Computed values

When Cu2ZnSiSTe3 (space group No. 8) is calculated with GW (G₀W₀@r2SCAN), the computed maximum gap around the Fermi energy is 0.803 eV and the computed ε(lowest unoccupied) − ε(highest occupied) is 0.803 eV.

When Zr incorporated on the Sn sublattice (Zr_Sn) in RaB2SnO6 (space group No. 148) (1 in 7) is calculated with DFT-HSE06, the computed maximum gap around the Fermi energy is 5.576 eV and the computed ε(lowest unoccupied) − ε(highest occupied) is 5.576 eV.

We ran DFT-HSE06 on a neutral Br vacancy defect (Vac_Br) in Sr2SbBr (space group No. 166) (28-atom cell) (remark: doubtful) and found that its computed maximum gap around the Fermi energy is 0.618 eV and its total magnetic moment per cell is 1 μB.

When Rb2CN2 (space group C2/m) is calculated with DFT-HSE06, the computed maximum gap around the Fermi energy is 4.061 eV and the computed ε(lowest unoccupied) − ε(highest occupied) is 4.061 eV.

We ran GAM on Hf substituting for V in LaVO4 (space group P21/c) (1 in 4) and found that its computed maximum gap around the Fermi energy is 2.472 eV and its computed ε(lowest unoccupied) − ε(highest occupied) is 0.381 eV. In experiments on undoped LaVO4 (monoclinic monazite, P21/c), the band gap is 3.4 eV (powder, 300 K, diffuse reflectance).

We ran DD-r2SCANH on a neutral O vacancy (site 3 of 6) in CsP2H3O6 (space group P-1) (24-atom cell) and found that its computed maximum gap around the Fermi energy is 7.716 eV and its computed ε(lowest unoccupied) − ε(highest occupied) is 7.716 eV.

When B incorporated on the Ge sublattice (B_Ge) (site 1 of 3) in CaGe2O5 (space group No. 2) (1 in 8) is calculated with DFT-PBEsol, the computed maximum gap around the Fermi energy is 2.281 eV and the computed ε(lowest unoccupied) − ε(highest occupied) is 0.297 eV.

We ran DFT-HSE06 on ordered GaP0.75Sb0.25 (space group No. 1) and found that its computed maximum gap around the Fermi energy is 1.036 eV and its computed ε(lowest unoccupied) − ε(highest occupied) is 1.036 eV.

When P substituting for Zn in wurtzite ZnTe (space group P63mc) (1 in 18) is calculated with DFT-r2SCAN, the computed maximum gap around the Fermi energy is 0.719 eV and the computed ε(lowest unoccupied) − ε(highest occupied) is 0.719 eV. In experiments on ZnTe (P63mc), the band gap is 2.3 eV (nanostructure, micro-photoluminescence of single nanowires at room temperature).

When vanadium incorporated on the P sublattice in Ag3PS4 (silver thiophosphate) (space group No. 31) (1 in 4) is calculated with DSH, the computed maximum gap around the Fermi energy is 2.519 eV and the computed ε(lowest unoccupied) − ε(highest occupied) is 2.519 eV. As measured, undoped Ag3PS4 (Pmn21) has an optical gap of 2.43 eV (at room temperature, by diffuse reflectance).

We ran DFT-HSE06 on Hg substituting for Cd in MgCdZnS3 (space group C2) (1 in 5) and found that its computed maximum gap around the Fermi energy is 2.892 eV and its computed ε(lowest unoccupied) − ε(highest occupied) is 2.892 eV.

When Te substituting for Si in ilmenite-type ZnSiO3 (space group R-3) (1 in 8) is calculated with DD-r2SCANH, the computed maximum gap around the Fermi energy is 4.901 eV and the computed ε(lowest unoccupied) − ε(highest occupied) is 4.901 eV.

We ran TASK on Si substituting for P (site 1 of 6) in In2GaP3 (space group Cm) (16.7% Si) and found that its computed maximum gap around the Fermi energy is 1.292 eV and its computed ε(lowest unoccupied) − ε(highest occupied) is 0.000 eV.

When a neutral Cs vacancy in CsNa2As (space group Pmmn) (32-atom cell) is calculated with MS0, the computed maximum gap around the Fermi energy is 0.788 eV and the computed ε(lowest unoccupied) − ε(highest occupied) is 0.000 eV.

We ran GW (G₀W₀@r2SCAN) on 6H-Ba3SrTa2O9 and found that its computed maximum gap around the Fermi energy is 6.183 eV and its computed ε(lowest unoccupied) − ε(highest occupied) is 6.183 eV.

When P substituting for Ge (next to 3 Si and 1 Sn) in SnGe2Si5 (space group Pm) (1 in 8) is calculated with r2SCAN+rVV10, the computed maximum gap around the Fermi energy is 0.278 eV and the computed ε(lowest unoccupied) − ε(highest occupied) is 0.000 eV.

When Nb substituting for Hf in K2HfTeO6 (space group Fm-3m) (1 in 4) is calculated with DFT-HSE06, the computed maximum gap around the Fermi energy is 3.040 eV and the computed ε(lowest unoccupied) − ε(highest occupied) is 0.000 eV.

We ran HSE06+D3(BJ) on a neutral Sn vacancy defect (Vac_Sn) (site 1 of 2) in titanium tin sulfide TiSnS4 (space group No. 156) (36-atom cell) (remark: doubtful: a hybrid seldom loses a moment, so this one has probably kept a false state from its start) and found that its computed maximum gap around the Fermi energy is 0.202 eV, its computed ε(lowest unoccupied) − ε(highest occupied) is 0.000 eV, its total magnetic moment per cell is 0.000 μB and its largest local spin magnetic moment μ_spin is 0.001 μB.

We ran DFT-HSE06 on Sr2ScGaO5 (space group Cm) and found that its computed maximum gap around the Fermi energy is 4.454 eV and its computed ε(lowest unoccupied) − ε(highest occupied) is 4.454 eV.

We ran DFT-HSE06 on ordered ZnSe0.5Te0.5 (space group No. 156) and found that its computed maximum gap around the Fermi energy is 1.467 eV and its computed ε(lowest unoccupied) − ε(highest occupied) is 1.467 eV. In the lab, ZnSe0.5Te0.5 (alloy, F-43m) shows a band gap of 2.12 eV.

When Cd incorporated on the Zn sublattice (Cd_Zn) (next to 4 S) in Mg2Zn2S3Se (space group No. 160) (1 in 8) is calculated with MN12-SX, the computed maximum gap around the Fermi energy is 2.963 eV and the computed ε(lowest unoccupied) − ε(highest occupied) is 2.963 eV.

We ran DFT (LDA) on Mg2BiPO6 (space group No. 63) and found that its computed maximum gap around the Fermi energy is 3.697 eV and its computed ε(lowest unoccupied) − ε(highest occupied) is 3.697 eV.

When the cadmium mercury zinc telluride Cd4HgZnTe6 (space group No. 8) is calculated with DFT-PBEsol, the computed maximum gap around the Fermi energy is 0.380 eV and the computed ε(lowest unoccupied) − ε(highest occupied) is 0.380 eV.

We ran r2SCAN+rVV10 on Ga incorporated on the Zn sublattice (Ga_Zn) in barium zinc selenide BaZnSe2 (space group No. 84) (1 in 8) and found that its computed maximum gap around the Fermi energy is 1.681 eV and its computed ε(lowest unoccupied) − ε(highest occupied) is 0.143 eV.

When As incorporated on the N sublattice (As_N) (next to 2 Ge) in Y2ZnGeN4 (space group No. 6) (1 in 16) is calculated with B3PW91, the computed maximum gap around the Fermi energy is 2.300 eV and the computed ε(lowest unoccupied) − ε(highest occupied) is 2.300 eV.

We ran PBEsol+U on Ba2MnAs2O8 (space group No. 2) and found that its computed maximum gap around the Fermi energy is 2.248 eV and its computed ε(lowest unoccupied) − ε(highest occupied) is 2.248 eV.

We ran WC on Se incorporated on the O sublattice (Se_O) in 2H-copper aluminum oxide (space group No. 194) (1 in 16) and found that its computed maximum gap around the Fermi energy is 1.201 eV and its computed ε(lowest unoccupied) − ε(highest occupied) is 1.201 eV.

When intermetallic HfAuAl (space group No. 216) is calculated with DFT-HSE06, the computed maximum gap around the Fermi energy is 0.942 eV and the computed ε(lowest unoccupied) − ε(highest occupied) is 0.942 eV.

When Au incorporated on the Nb sublattice (Au_Nb) in wolframite-type scandium niobate (1 in 4) is calculated with DFT-PBEsol, the computed maximum gap around the Fermi energy is 1.626 eV and the computed ε(lowest unoccupied) − ε(highest occupied) is 1.626 eV. When ScNbO4 (P2/c) is measured, the optical gap is 4.8 eV (from a fit with excitons, not a Tauc plot, at room temperature, by diffuse reflectance, on a powder).

We ran DFT-HSE06 on InGaAsSb (space group No. 24) and found that its computed maximum gap around the Fermi energy is 0.469 eV and its computed ε(lowest unoccupied) − ε(highest occupied) is 0.469 eV.

We ran DFT-PBEsol on Rh incorporated on the Al sublattice (Rh_Al) (next to 1 N) in Al6C3N2 (space group No. 166) (1 in 24) (remark: doubtful: the moment doesn't fit the electron count, so bands are partly filled on this k-mesh) and found that its computed maximum gap around the Fermi energy is 1.395 eV and its computed ε(lowest unoccupied) − ε(highest occupied) is 0.000 eV.

We ran DFT-HSE06 on AgCu2PS4 (space group No. 31) and found that its computed maximum gap around the Fermi energy is 2.481 eV and its computed ε(lowest unoccupied) − ε(highest occupied) is 2.481 eV.